At the rigid-ion Morse (force field) level, Mg₃ZnO₄ (I4/mmm, no. 139) shows a volume of 9.4 Å³/atom.

According to PBEsol, B2 PdCu (Pm-3m) (-1% uniaxial strain along [110]) has a density of 10.88 g/cm³, a mean distance to the nearest neighbour of 2.559 Å, a shortest distance from Cu to its first shell of neighbours of 2.559 Å, a longest distance from Cu to its first shell of neighbours of 2.569 Å and a mean transverse strain of 0.402 %.

According to PBEsol, TaWC (P3m1, no. 156) has a resistivity times mean free path, ρλ (mean over directions) of 10.91 10⁻¹⁶ Ω m², a resistivity times mean free path, ρλ (in the basal plane) of 11.59 10⁻¹⁶ Ω m², a resistivity times mean free path, ρλ (along c) of 9.750 10⁻¹⁶ Ω m², a Poisson's ratio (Hill average) of 0.256, a longitudinal speed of sound in a polycrystal of 5.762 km/s and a transverse speed of sound in a polycrystal of 3.301 km/s.

At the PBEsol level, W2CoNi (Pmmm) shows a phonon-limited resistivity at 300 K of 11.7 μΩ cm.

According to PBEsol+D3, InSe (Fm-3m) (on the lattice of InTe) has a density of states within about 0.2 eV of the Fermi level of 0.580 states/eV per atom and a mean Fermi velocity of 7.362 10⁵ m/s.

At the r²SCAN level, tetragonal Pt₂Si (2 GPa) shows a theoretical band gap of 0.00 eV.

At the PBEsol level, Zn₃STe₂ (I4̄m2, no. 119) shows a volume of 24.8 Å³/atom.

At the PBE level, Y2C (R-3m) (+1.5% uniaxial strain along [0001]) shows a density of states within about 0.2 eV of the Fermi level of 0.914 states/eV per atom, a mean Fermi velocity of 2.252 10⁵ m/s, an energy relative to the unstrained cell of 1.490 meV/atom and a uniaxial stress, positive in tension of 1.378 GPa.

At the PBEsol level, Hf₃ZrN₄ (Pm3̄m, no. 221) shows a density of states within about 0.4 eV of the Fermi level of 0.302 states/eV per atom, a shear modulus (Hill average) of 170.8 GPa, a Young's modulus (Hill average) of 427.6 GPa, a highest zone-centre vibration of the computed cell of 537.8 cm⁻¹, an energy of mixing from ZrN and HfN in the Fm-3m structure of 2.141 meV/atom and a Poisson's ratio (Hill average) of 0.252.

At the PBEsol level, half-Heusler HfNiSi (remark: doubtful) shows a mean electronic relative permittivity of 19.63, a mean lattice thermal conductivity at 300 K of 31.91 W/(m K), a mean lattice thermal conductivity at 300 K with a single isotope of each element of 32.41 W/(m K) and a long-wavelength refractive index (mean over directions) of 4.430.

According to SevenNet-0 (machine-learned potential), WC-type MoP (6 GPa) has a volume of 14.2 Å³/atom. As measured, MoP (P-6m2) at ambient pressure has a volume of 14.35 Å³/atom (diffraction).

According to PBEsol, CdTe ((001) biaxial strain, ε = -1.5%) has a volume of 33.5 Å³/atom. As measured, unstrained CdTe (F-43m) has a volume of 34.01 Å³/atom (diffraction).